First-principles data

DFT (r2SCAN) run on NbPSe (Immm) finished: ΔEf = -0.83 eV/atom
DFT (PBE) run on HfZrSi2O8 (#82) finished: ΔEf = -3.09 eV/atom
DFT (PBE) run on NdO (Fm-3m) finished: ΔEf = -2.93 eV/atom; vs experiment: formation enthalpy = -574.3 kJ/mol (rocksalt, powder, high temperature oxide melt solution calorimetry)
DFT-LDA run on RbBSe3 (#14) finished: ΔEf = -0.54 eV/atom
DFT (PBEsol) run on ZnGaAlO4 (zinc gallium aluminum oxide) (#74) finished: ΔEf = -2.31 eV/atom
MACE-MPA-0 (machine-learned potential) run on CdScInSe4 (cadmium scandium indium selenide) (#16) finished: ΔEf = -0.88 eV/atom
DFT (PBEsol) run on GeSi3C3Sn (#25) finished: ΔEf = 0.24 eV/atom
LAK run on Be2MgZn2O5 (beryllium magnesium zinc oxide) (#8) (remark: doubtful: it includes the strain energy of another functional's geometry) finished: ΔEf = -2.38 eV/atom
AM05 run on Co4HfZrSi4 (P4/mmm) finished: ΔEf = -0.87 eV/atom
DFT (r2SCAN) run on InAlPSb (#160) finished: ΔEf = -0.35 eV/atom
PET-MAD-S 1.6 (machine-learned potential) run on Zr2GeSi3N8 (R3m) finished: ΔEf = -0.92 eV/atom
DFT (PBE) run on HfTiSbP (#186) finished: ΔEf = -0.96 eV/atom
r2SCAN+D3(BJ)-ATM run on ordered GaP0.2As0.8 (#160) (remark: doubtful: it includes the strain energy of another functional's geometry) finished: ΔEf = -0.44 eV/atom
DFT (PBE) run on Ag5In3 intermetallic (#164) finished: ΔEf = 0.06 eV/atom
rSCAN run on Zr4Ti4N5 (zirconium titanium nitride) (#115) (remark: doubtful: it includes the strain energy of another functional's geometry) finished: ΔEf = -1.50 eV/atom
vdW-DF-cx run on Al7P3SbAs3 (#1) (remark: doubtful: it includes the strain energy of another functional's geometry) finished: ΔEf = -0.47 eV/atom